Simulation summary

With HSEsol, we obtain for rock-salt ZrN (space group Fm-3m) (-1.2% uniaxial deformation along [001]) a volume of 12 Å³ per atom. In experiments on unstrained ZrN (Fm-3m), the volume is 11.99 Å³/atom (diffraction). With DFT (PBEsol), we obtain for La3NOS2 (space group C2/m) a volume of 22 Å³ per atom. With r2SCAN meta-GGA, we obtain for PtRh (space group P-6m2) a volume of 15 Å³ per atom. With vdW-DF3-opt1, we obtain for YGa₄AlN₆ (space group P3m1) a volume of 12 Å³ per atom. Calculations on reidite (ZrSiO₄) (space group I4₁/a) (at 5 gigapascals) with SCAN+rVV10 yield a volume of 10 Å³ per atom. Measurements on ZrSiO4 (I41/a) at ambient pressure find a volume of 10.09 Å³/atom (diffraction). Calculations on GeSi3 (space group R3m) (+0.8% biaxial strain in the (0001) plane) with r2SCAN meta-GGA yield a volume of 21 Å³ per atom. With DFT (PBEsol), we obtain for TiAgSn (space group F-43m) (remark: not the ground state) a volume of 21 Å³ per atom. Calculations on BaCuAs2 (space group Cmcm) (-1.5% biaxial strain in the (001) plane) with DFT (PBEsol) yield a volume of 21 Å³ per atom. With PET-OMAD-S (machine-learned potential), we obtain for Ba₃Hf₂SnO₉ (space group P-3m1) a volume of 14 Å³ per atom. Calculations on MgHfSb (space group P4/nmm) with DFT (PBEsol) yield a volume of 22 Å³ per atom. Calculations on Y2C (space group P63/mmc) with DFT (PBEsol) yield a volume of 23 Å³ per atom. In experiments on Y2C (R-3m), the volume is 22.71 Å³/atom (diffraction). With HSE06 hybrid DFT, we obtain for Sn2PbSi (space group I-42d) (+2% uniaxial strain along [110]) a volume of 32 Å³ per atom. With DFT (PBEsol), we obtain for KH₂SI (space group Pmma) a volume of 29 Å³ per atom. Calculations on In4As3N (space group Pm-3m) with HSE06 hybrid DFT yield a volume of 21 Å³ per atom. With PET-OMat-S (machine-learned potential), we obtain for Sr₂TiGeO₆ (space group Fm-3m) a volume of 12 Å³ per atom. Calculations on YLuCuO₂ (space group I4mm) with HSE06 hybrid DFT yield a volume of 17 Å³ per atom. Calculations on Sn₃Si₂Ge (space group Imm2) (biaxial ε_∥ = -1%, (001) plane) with PBE0-1/3 yield a volume of 27 Å³ per atom. Calculations on WMoO₄ (space group Cmmm) (-2.25% uniaxial deformation along [001]) with r²SCAN-L yield a volume of 11 Å³ per atom. Calculations on HfTi₅C₃ (space group P31m) with r2SCAN meta-GGA yield a volume of 14 Å³ per atom. Calculations on La₂YO₃ (space group P-3m1) (biaxial ε_∥ = -2.4%, (0001) plane) with DFT (PBEsol) yield a volume of 15 Å³ per atom. With DFT (PBEsol), we obtain for TiPtGe (space group P-6m2) a volume of 15 Å³ per atom. Calculations on Co₃N (space group P6₃22) with r2SCAN meta-GGA yield a volume of 10 Å³ per atom. Calculations on Ag₄Br₃I (space group I-42m) with DFT-LDA yield a volume of 29 Å³ per atom. With r2SCAN meta-GGA, we obtain for TaNbWMo (space group F-43m) a volume of 17 Å³ per atom.